First-principles data

formula & symmetry & system & method & volume per atom [Å^3/atom] & measured \\
\hline
TiAu$_{5}$ & Cmmm & - & EAM (force field) & 17 & - \\
Nb3RuMo4 & P4/mmm & - & HISS & 16 & - \\
L12 Pt3In & Pm-3m & - & DFT (LDA) & 16 & volume = 15.86 Å³/atom (diffraction) \\
Cu3AsSeS3 & R3m & - & DFT (PBEsol) & 19 & - \\
Ti$_{4}$PtAg & P4/mmm & - & DFT (r2SCAN) & 17 & - \\
Zn4Se3Te & Cm & - & DFT (PBEsol) & 24 & - \\
Hf5Pt3 & P-4m2 & +1% uniaxial strain along [001] & DFT (LDA) & 18 & - \\
Ba$_{2}$SrMgZn$_{2}$Se$_{6}$ & C2/m & - & DFT (PBEsol) & 27 & - \\